Calculated properties

Formula, Space group, Case, Functional, Average volume per atom [Å^3/atom], lab value
NbCoCu4, F-43m, +3% biaxial strain in the (001) plane, HSE06, 12.8, -
Ti6PtIn, "Pm-3, no. 200", at 3 GPa, MACE-MPA-0 (machine-learned potential), 16.4, -
C4H12F4O2Se2Sn2, P-1, at 8 GPa, MACE-MPA-0+D3(BJ) (machine-learned potential), 9.7, -
wolframite-type MgMoO4, -, -, LDA, 10.4, "MgMoO4 (C2/m): volume = 13.23 Å³/atom (293 K, diffraction)"
Mg2Sc6O, "Fm-3m, no. 225", at 1.5 GPa, LDA, 19.1, -
tetragonal perovskite BaTiO3, -, -, SOGGA, 12.5, volume = 12.86 Å³/atom (diffraction)
LuZrNO2, "I2_12_12_1, no. 24", at 8 GPa, HSE06, 12.5, -
InGa3Al3As7, "R3m, no. 160", -1.5% biaxial strain in the (0001) plane, PBEsol, 23.0, -
TiB, "Pnma, no. 62", +1.5% uniaxial strain along [100], r2SCAN, 10.7, unstrained TiB (Pnma): volume = 10.67 Å³/atom (diffraction)
Sr2ScNbO6, "P4/mcc, no. 124", -, HSE06, 13.1, -
PtAuS2, "P2/m, no. 10", -, LDA, 18.6, -
Ba6Ni5Se15, "R32, no. 155", -, r2SCAN, 25.9, -
Ni2GeS4, "Fd-3m, no. 227", -3% biaxial strain in the (001) plane, PET-OMat-S (machine-learned potential), 17.0, -
C8O4Se2, "Pnnm, no. 58", at 0.5 GPa, rVV10, 14.3, C8O4Se2 (Pnnm) at ambient pressure: volume = 15.39 Å³/atom (diffraction)
Cd6Si2NF, "Fm-3m, no. 225", -, PET-MAD-S 1.6 (machine-learned potential), 19.3, -
Ba2GaSnP, "P2_1/m, no. 11", -, PBEsol, 33.4, -
Ca2Au4AgSn3, "P-4m2, no. 115", -, r2SCAN, 23.5, -
Y2SSe2, "R3m, no. 160", -, rev-vdW-DF2, 27.1, -
Ga4NPAs2, "P3m1, no. 156", -, GFN1-xTB (tight binding), 20.9, -
CsTlCu2Cl4, "I222, no. 23", -, PBEsol, 29.5, -
Fe2Ga3, "P-3m1, no. 164", -, PBEsol, 14.1, -
NiAl2, "C2/m, no. 12", +0.75% biaxial strain in the (100) plane, PBEsol, 13.5, -
ordered In0.5Ga0.5Te, "I222, no. 23", -, r²SCAN+rVV10, 29.9, -
InGa2Sc3N6, "Amm2, no. 38", -1% biaxial strain in the (001) plane, r2SCAN, 12.8, -